First-principles data

According to HSE, Ca2IrH5 (I4mm) has a theoretical bandgap energy of 1.6 eV. According to rev-vdW-DF2, Rb₃BO₃ (P6̄2m) has a theoretical bandgap energy of 0.9 eV. At the r²SCAN level, GdYbAl6 (I4mm) shows a highest magnetic moment on any atom of 7.18 Bohr magnetons, a saturation magnetization of 0.00 T, a modulus of the electron spin polarization P(E_F) of 0.0 % and an energy by which FM order is favored over the best competing order of -21 meV per magnetic atom. At the r2SCAN+U level, Rb5Mn3F14 (I4/mmm) (remark: the magnetic order is undecided) shows a highest magnetic moment on any atom of 3.30 Bohr magnetons, a saturation magnetization of 0.12 T and an energy by which FM order is favored over the best competing order of -17 meV per magnetic atom. At the r²SCAN level, orthorhombic MnP (Pnma) shows a mean atomic volume of 12 Å³/atom. As measured, MnP (Pnma) has a volume of 12.34 Å³/atom (diffraction). At the r²SCAN level, V4IrPtB4 (Pmmm) (no spin) shows a mass per unit volume of 10.32 g cm⁻³, an energy of cohesion of 6.36 eV per atom and a density of states at the Fermi energy of 0.704 per eV per atom. At the r²SCAN level, α-Zr(HPO₃)₂ shows a mass per unit volume of 2.89 g cm⁻³, a signed distance to the hull of all other phases (positive above) of -25 meV/atom and an energy of cohesion of 5.42 eV per atom. According to r2SCAN+rVV10, TlGaTe₂ (I4/mcm) has a mass per unit volume of 7.18 g cm⁻³, a signed distance to the hull of all other phases (positive above) of -75 meV/atom and an energy of cohesion of 3.04 eV per atom.